Calculated properties

NaCl in Cmcm
functional: DFT (r2SCAN)
volume: 23 Å3/atom
experimental value: NaCl (Fm-3m): volume 22.19 Å³/atom (diffraction)

ReTeS in F-43m
functional: DFT-PBE
volumetric mass density: 8.70 g/cm^3
atomisation energy per atom: 4.81 eV per atom